First-principles data

Task: estimate the WC result for cubic Hf3VC4 (hafnium vanadium carbide) (space group Pm-3m, no. 221).
Answer: DOS near EF (about ±0.2 eV) 0.330 states/eV per atom

Q: What does BLYP give for rock-salt ClLi (uniaxial ε_[111] = +2%, ε⊥ = 0) (remark: without LO-TO splitting)?
A: The highest phonon wavenumber at q = 0 (without LO–TO splitting) is 101 cm-1.
Experimentally, ClLi (Fm-3m) has a highest zone-centre phonon of 201 cm⁻¹ (film, far-infrared transmission).

Task: estimate the RPBE result for rhombohedral Ge2SbV (space group R3m, no. 160).
Answer: average volume per atom 21.0 Å³/atom

Q: What does PBEsol give for zinc-blende SZn (uniaxial strain ∥ [111]: +0.8%)?
A: The unit cell dimension a is 5.366 angstrom, the ρ is 4.189 g/cc, the avg. NN distance rNN is 2.322 angstrom, the shortest center-to-vertex distance in the Zn coordination polyhedron is 2.322 angstrom, the distance from Zn to its farthest first-shell neighbor is 2.328 angstrom and the avg. transverse strain εT is -0.195 %.
As measured, unstrained SZn (F-43m) has a = 5.41 Å (quoted from Landolt-Börnstein). As measured, unstrained SZn (zinc blende, F-43m) has a density of 4.1 g/cm³ (average for mineral).

Q: What does LDA give for monoclinic TiCl4 (titanium chloride) (space group P2/c, no. 13)?
A: The theoretical lowest direct bandgap is 2.288 eV.

Task: estimate the PBE result for tetragonal LiYHf2O6 (lithium yttrium hafnium oxide) (space group P4/mmm, no. 123).
Answer: effective mass of electrons 0.51 m0

Q: What does PBE give for cubic Sb4Si3 (space group I-43d, no. 220)?
A: The shear modulus (VRH average) is 6.58 GPa, the aggregate Young's modulus Y (VRH) is 18.07 GPa, the elastic modulus C11 is 28.06 GPa, the elastic modulus C12 is 21.51 GPa and the elastic modulus C44 is 10.47 GPa.

Task: estimate the PBEsol result for orthorhombic Ba3ZrTi2O9 (barium zirconium titanium oxide) (space group Cmm2, no. 35) (-0.8% biaxial strain parallel to (100)).
Answer: average volume per atom 13.2 Å³/atom

Task: estimate the LDA result for cubic intermetallic Ce3Ga (space group Pm-3m, no. 221).
Answer: ρ 9.089 g/cc, avg. NN distance rNN 3.163 angstrom, unit cell dimension a 4.474 angstrom and average distance from the Ga site to its 12 nearest neighbors 3.163 angstrom

Task: estimate the r2SCAN result for Mo2SiGe3 (space group Pm) (+2% biaxial strain in the (001) plane).
Answer: DOS near EF (about ±0.4 eV) 0.115 states/eV per atom, elastic strain energy 13.18 meV/atom and mean biaxial stress (tension positive) 6.799 GPa

Q: What does PBEsol give for monoclinic CdSe3TeZn3 (space group Cm, no. 8) (uniaxial strain ∥ [010]: -2.4%)?
A: The average volume per atom is 24.9 Å³/atom.

Task: estimate the r2SCAN result for Mn3Ni3AsP2 (space group P-62m) (remark: not the ground state).
Answer: DOS at EF 0.529 states/eV per atom, electron spin polarization in an energy window around EF 5.80 % and maximum atom-resolved spin moment 3.449 μB

Task: estimate the PBE result for cubic Pr3Fe6Ge2 (praseodymium iron germanide) (space group Im-3m, no. 229).
Answer: unit cell dimension a 9.110 angstrom

Task: estimate the PBEsol result for monoclinic Ca3O6S (space group P2_1/m, no. 11) (remark: doubtful: it includes the strain energy of another functional's geometry).
Answer: enthalpy of formation -2.50 eV/atom

Q: What does PET-OMAD-S (machine-learned potential) give for CuPt-ordered Ga0.5Al0.5As (space group R3m, no. 160)?
A: The lowest ω_opt(Γ) (< 0 if imaginary) is 60.57 cm-1.

Task: estimate the PBE result for monoclinic YLuTa2O8 (yttrium lutetium tantalum oxide) (space group P2, no. 3) (uniaxial strain ∥ [100]: -3%).
Answer: distance from O to its farthest first-shell neighbor 2.197 angstrom and avg. transverse strain εT 2.612 %

Q: What does PBE give for tetragonal Cu2GeMgTe4 (space group I-4, no. 82)?
A: The average volume per atom is 29.3 Å³/atom.

Q: What does GFN1-xTB (tight binding) give for hexagonal-diamond Ge (space group P63/mmc)?
A: The elastic modulus C44 is 27.34 GPa.

Task: estimate the LDA result for cubic In2O (indium oxide) (space group Pn-3m, no. 224) (remark: doubtful: it includes the strain energy of another functional's geometry).
Answer: enthalpy of formation -0.40 eV/atom

Q: What does LDA give for tetragonal MnSe (manganese selenide) (space group I-4m2, no. 119)?
A: The magnetization M is 0.00 μB per atom.

Task: estimate the HSE06@PBE result for an ultrathin sheet of GeI2.
Answer: IP 6.12 eV

Task: estimate the MACE-MPA-0 (machine-learned potential) result for rhombohedral AsIn4P2Sb (space group R3m, no. 160).
Answer: shear modulus (VRH average) 20.51 GPa, aggregate Young's modulus Y (VRH) 54.55 GPa, elastic modulus C11 87.33 GPa, elastic modulus C12 39.21 GPa, elastic modulus C13 34.23 GPa and elastic modulus C33 89.99 GPa

Task: estimate the PBE result for α-NiS (space group P63/mmc) (started as P63/mmc).
Answer: theoretical electronic band gap 0.00 eV
Experimentally, it has a band gap of 0.15 eV (hexagonal NiAs-type, low-temperature phase, single crystal, optical reflectivity).

Task: estimate the PW91 result for Ti3Co3Ge2Si (space group P-62m) (+1% biaxial strain in the (0001) plane).
Answer: electron spin polarization in an energy window around EF 12.43 % and maximum atom-resolved spin moment 0.309 μB